Calculated properties

PBEsol run on K2InBr5 in C2, #5 finished: G_VRH = 2.80 GPa, modulus of elasticity (Hill average) = 7.50 GPa, isotropic Poisson ratio (VRH) = 0.338, longitudinal wave velocity of the polycrystalline aggregate = 1.907 km/s, vt (polycrystal) = 0.944 km/s
MACE-MPA-0 (machine-learned potential) run on Ti3Ni2Au3 in P-62m, #189 finished: G_VRH = 50.92 GPa, modulus of elasticity (Hill average) = 136.2 GPa, stiffness matrix element C11 = 241.0 GPa, stiffness matrix element C12 = 113.6 GPa, stiffness matrix element C13 = 107.9 GPa, stiffness matrix element C33 = 155.4 GPa
rVV10 run on W2HfMoS8 in P3m1 finished: G_VRH = 29.42 GPa, modulus of elasticity (Hill average) = 74.87 GPa, stiffness matrix element C11 = 187.2 GPa, stiffness matrix element C12 = 61.22 GPa, stiffness matrix element C13 = 11.26 GPa, stiffness matrix element C33 = 55.83 GPa
rVV10 run on PtNiO4 in C2/m finished: G_VRH = 48.55 GPa, modulus of elasticity (Hill average) = 121.9 GPa, isotropic Poisson ratio (VRH) = 0.255
PBEsol run on In2Ga2AlSb5 in R3m, #160 finished: G_VRH = 24.39 GPa, modulus of elasticity (Hill average) = 62.46 GPa, stiffness matrix element C11 = 82.78 GPa, stiffness matrix element C12 = 32.01 GPa, stiffness matrix element C13 = 26.57 GPa, stiffness matrix element C33 = 91.23 GPa
rVV10 run on Hf2Ti2Se3S5 in P1, #1 finished: G_VRH = 24.26 GPa, modulus of elasticity (Hill average) = 60.13 GPa, frequency of the highest optical mode at Γ in the computed cell = 319.2 cm⁻¹, ΔE_mix vs. C2/c HfTiS4 and C2/c HfTiSe4 = 0.381 meV/atom, isotropic Poisson ratio (VRH) = 0.239
PET-MAD-S 1.6+D3(BJ) (machine-learned potential) run on AgCuAl2Se4 in I-4, #82 finished: G_VRH = 21.61 GPa, modulus of elasticity (Hill average) = 58.26 GPa, stiffness matrix element C11 = 82.67 GPa, stiffness matrix element C12 = 55.26 GPa, stiffness matrix element C13 = 54.99 GPa, stiffness matrix element C33 = 79.72 GPa
MACE-MPA-0 (machine-learned potential) run on TaNb2W2Mo in Cmmm, #65 finished: G_VRH = 87.48 GPa, modulus of elasticity (Hill average) = 237.5 GPa, isotropic Poisson ratio (VRH) = 0.357, longitudinal wave velocity of the polycrystalline aggregate = 5.386 km/s, vt (polycrystal) = 2.539 km/s, Debye temperature from elastic constants = 331.3 K
PBEsol run on BaPtO3 in Cmcm finished: G_VRH = 63.22 GPa, modulus of elasticity (Hill average) = 167.0 GPa, isotropic Poisson ratio (VRH) = 0.321, longitudinal wave velocity of the polycrystalline aggregate = 5.056 km/s, vt (polycrystal) = 2.595 km/s
PBEsol run on CaSc2ZrO6 in R-3, #148 finished: G_VRH = 61.80 GPa, modulus of elasticity (Hill average) = 155.8 GPa, stiffness matrix element C11 = 292.5 GPa, stiffness matrix element C12 = 98.04 GPa, stiffness matrix element C13 = 42.24 GPa
rVV10 run on La3YTeSe3At4 in Cm, #8 finished: G_VRH = 7.49 GPa, modulus of elasticity (Hill average) = 20.41 GPa, frequency of the highest optical mode at Γ in the computed cell = 173.2 cm⁻¹, ΔE_mix vs. Cm La4TeSe3At4 and Cm Y4TeSe3At4 = 11.18 meV/atom, isotropic Poisson ratio (VRH) = 0.363, directionally averaged hole effective mass (harmonic mean) = 0.511 m_0
PET-OMat-S (machine-learned potential) run on LiNi7 in Fm-3m finished: G_VRH = 84.72 GPa, modulus of elasticity (Hill average) = 218.1 GPa, stiffness matrix element C11 = 232.6 GPa, stiffness matrix element C12 = 139.8 GPa, stiffness matrix element C44 = 126.7 GPa, isotropic Poisson ratio (VRH) = 0.287
MACE-MPA-0 (machine-learned potential) run on TiAuZn in P63/mmc finished: G_VRH = 34.74 GPa, modulus of elasticity (Hill average) = 95.56 GPa, isotropic Poisson ratio (VRH) = 0.375, longitudinal wave velocity of the polycrystalline aggregate = 4.089 km/s, vt (polycrystal) = 1.827 km/s, Debye temperature from elastic constants = 241.1 K
PBEsol run on AlGaN2 in Pmc21, #26 finished: G_VRH = 113.1 GPa, modulus of elasticity (Hill average) = 284.6 GPa, isotropic Poisson ratio (VRH) = 0.258, empirically predicted hardness HV = 17.08 GPa, longitudinal wave velocity of the polycrystalline aggregate = 8.550 km/s
rigid-ion Morse (force field) run on SrCa2O3 in P-3m1, #164 finished: G_VRH = 56.26 GPa, modulus of elasticity (Hill average) = 142.8 GPa, stiffness matrix element C11 = 172.4 GPa, stiffness matrix element C12 = 58.20 GPa, stiffness matrix element C13 = 76.87 GPa, stiffness matrix element C33 = 157.6 GPa
HSE06 run on LaFe2Al in R-3m, #166 (remark: doubtful) finished: G_VRH = 30.66 GPa, modulus of elasticity (Hill average) = 78.63 GPa, stiffness matrix element C11 = 143.0 GPa, stiffness matrix element C12 = 33.43 GPa, stiffness matrix element C13 = 28.33 GPa, stiffness matrix element C33 = 89.45 GPa
PBEsol run on Te in C2, #5 finished: G_VRH = 23.58 GPa, modulus of elasticity (Hill average) = 58.23 GPa, isotropic Poisson ratio (VRH) = 0.235, longitudinal wave velocity of the polycrystalline aggregate = 3.206 km/s, vt (polycrystal) = 1.887 km/s, Debye temperature from elastic constants = 196.1 K [experimental value: Te (P3121): Young's modulus 41.369 GPa, Debye temperature 153 K (low-temperature value); Te (P3221): transverse speed of sound 1.41 km/s (polycrystal, 98% dense, ultrasonic pulse-echo); Te (hexagonal, P3121): Poisson's ratio 0.33, longitudinal speed of sound 2610 m/s, or 2.61 km/s (293 K); Te (trigonal, P3121): shear modulus 16 GPa]
PBEsol run on YCuOTe in P4/nmm, #129 finished: G_VRH = 34.92 GPa, modulus of elasticity (Hill average) = 91.95 GPa, stiffness matrix element C11 = 170.3 GPa, stiffness matrix element C12 = 49.66 GPa, stiffness matrix element C13 = 55.54 GPa
PET-OMat-S (machine-learned potential) run on ScZr2HgN in P4/mmm, #123 finished: G_VRH = 74.99 GPa, modulus of elasticity (Hill average) = 189.5 GPa, stiffness matrix element C11 = 258.8 GPa, stiffness matrix element C12 = 83.29 GPa, stiffness matrix element C13 = 74.66 GPa, stiffness matrix element C33 = 222.6 GPa
SevenNet-l3i5 (machine-learned potential) run on SnPbZn2SeTe3 in Pm, #6 finished: G_VRH = 11.19 GPa, modulus of elasticity (Hill average) = 30.22 GPa, isotropic Poisson ratio (VRH) = 0.350, longitudinal wave velocity of the polycrystalline aggregate = 2.844 km/s, vt (polycrystal) = 1.366 km/s, Debye temperature from elastic constants = 144.3 K
PBEsol run on Na3ScO3 in Pm-3m, #221 finished: G_VRH = 65.23 GPa, modulus of elasticity (Hill average) = 160.4 GPa, stiffness matrix element C11 = 204.7 GPa, stiffness matrix element C12 = 45.68 GPa, stiffness matrix element C44 = 57.12 GPa
MACE-MPA-0 (machine-learned potential) run on Zr3PdCu2Al3 in P-62m, #189 finished: G_VRH = 53.61 GPa, modulus of elasticity (Hill average) = 138.7 GPa, stiffness matrix element C11 = 170.7 GPa, stiffness matrix element C12 = 65.67 GPa, stiffness matrix element C13 = 92.91 GPa, stiffness matrix element C33 = 164.1 GPa
PBEsol run on Ba2TiZrO6 in Amm2, #38 finished: G_VRH = 87.54 GPa, modulus of elasticity (Hill average) = 217.4 GPa, isotropic Poisson ratio (VRH) = 0.242, longitudinal wave velocity of the polycrystalline aggregate = 6.476 km/s, vt (polycrystal) = 3.779 km/s
MACE-MPA-0 (machine-learned potential) run on HgBe3STe3 in Amm2, #38 finished: G_VRH = 30.25 GPa, modulus of elasticity (Hill average) = 78.13 GPa, isotropic Poisson ratio (VRH) = 0.291, longitudinal wave velocity of the polycrystalline aggregate = 4.273 km/s, vt (polycrystal) = 2.319 km/s, Debye temperature from elastic constants = 268.2 K
PBEsol run on Hg2Cd4TeSSe4 in Cm, #8 finished: G_VRH = 14.90 GPa, modulus of elasticity (Hill average) = 40.69 GPa, frequency of the highest optical mode at Γ in the computed cell = 261.2 cm⁻¹, ΔE_mix vs. P3m1 HgCd2SSe2 and P3m1 HgCd2TeSe2 = 0.875 meV/atom, isotropic Poisson ratio (VRH) = 0.365, longitudinal wave velocity of the polycrystalline aggregate = 3.315 km/s
r²SCAN run on MgCd2S3 in Immm finished: G_VRH = 42.72 GPa, modulus of elasticity (Hill average) = 109.2 GPa, isotropic Poisson ratio (VRH) = 0.279, longitudinal wave velocity of the polycrystalline aggregate = 5.330 km/s, vt (polycrystal) = 2.952 km/s
PET-OMAD-S (machine-learned potential) run on PdBaAs in P-6m2, #187, using the LiBaAs cell parameters finished: G_VRH = 21.74 GPa, modulus of elasticity (Hill average) = 56.57 GPa, stiffness matrix element C11 = 85.64 GPa, stiffness matrix element C12 = 45.89 GPa, stiffness matrix element C13 = 27.83 GPa, stiffness matrix element C33 = 62.94 GPa
PET-OMat-S (machine-learned potential) run on Mg2HgN2 in I4/mmm, #139 finished: G_VRH = 55.89 GPa, modulus of elasticity (Hill average) = 142.1 GPa, stiffness matrix element C11 = 216.9 GPa, stiffness matrix element C12 = 16.46 GPa, stiffness matrix element C13 = 42.37 GPa, stiffness matrix element C33 = 317.6 GPa
PET-MAD-S 1.6 (machine-learned potential) run on MgHg2Zn2S5 in I-4m2 finished: G_VRH = 20.68 GPa, modulus of elasticity (Hill average) = 55.95 GPa, stiffness matrix element C11 = 97.10 GPa, stiffness matrix element C12 = 34.49 GPa, stiffness matrix element C13 = 55.54 GPa, stiffness matrix element C33 = 83.76 GPa
PET-OMat-S (machine-learned potential) run on Ga7As5Sb2 in I-4m2, #119 finished: G_VRH = 34.49 GPa, modulus of elasticity (Hill average) = 85.48 GPa, stiffness matrix element C11 = 106.3 GPa, stiffness matrix element C12 = 19.58 GPa, stiffness matrix element C13 = 38.65 GPa, stiffness matrix element C33 = 85.07 GPa
rigid-ion Morse (force field) run on Mg2GeO4 in Imma, #74 finished: G_VRH = 79.14 GPa, modulus of elasticity (Hill average) = 202.2 GPa, isotropic Poisson ratio (VRH) = 0.277, longitudinal wave velocity of the polycrystalline aggregate = 7.854 km/s, vt (polycrystal) = 4.359 km/s, Debye temperature from elastic constants = 659.1 K [experimental value: Mg2GeO4 (Pnma): longitudinal speed of sound 7.4 km/s (polycrystal, 98.3% dense, 293 K, ultrasonic), transverse speed of sound 4.22 km/s (polycrystal, 98.3% dense, 293 K, ultrasonic); Mg2GeO4 (spinel, Fd-3m): shear modulus 110 GPa (single crystal, 298 K)]
SevenNet-l3i5 (machine-learned potential) run on LuAgO in P4/nmm finished: G_VRH = 16.92 GPa, modulus of elasticity (Hill average) = 47.55 GPa, stiffness matrix element C11 = 101.3 GPa, stiffness matrix element C12 = 91.06 GPa, stiffness matrix element C13 = 66.74 GPa, stiffness matrix element C33 = 105.2 GPa